Calculated properties

r²SCAN+U shifted to the HSE06 gap predicts that Cu2FeAlO4 (P-3m1) has a refractive index perpendicular to the c axis at 589 nm of 3.09 and a real part of the refractive index for E ∥ c at 589 nm of 2.78.
Experimentally, Zn3WN4 (Pmn21) has a band gap of 4.0 eV (powder, diffuse reflectance). GW (G0W0 from r²SCAN) predicts that Zn3WN4 (I-42m) has a calculated smallest direct gap of 3.56 eV, a quasiparticle renormalization factor Z at the VBM of 0.77, a spectral weight of the quasiparticle peak at the CBM of 0.79, a calculated Eg (with SOC) of 3.39 eV and a calculated Eg^dir (with SOC) of 3.49 eV.
r²SCAN gives CsLuNb6Cl18 (P-31c) an occupied Nb 4d band center relative to the valence band maximum of -3.25 eV, a 3p orbital population per Cl atom (occupied states) of 5.4 and an occupied Cl 3p band center relative to the valence band maximum of -4.49 eV.
r²SCAN+U predicts that La5Mo2O12 (P1) has a total magnetic moment per atom of 0.00 μB per atom.